Simulation summary

Compound	Space group	Method	Volume [Å³/atom]	experimental value
Ga$_{3}$Al$_{2}$N$_{3}$P$_{2}$	R3m	PET-OMat-S (machine-learned potential)	14.7	-
half-Heusler TiPtGe	F$\bar{4}$3m	PBEsol	17.3	-
KYS2	R-3m	HSE06	25.9	volume 25.54 Å³/atom (293 K, diffraction)
Ta$_{3}$NbCN$_{3}$	Pm	PBEsol	10.8	-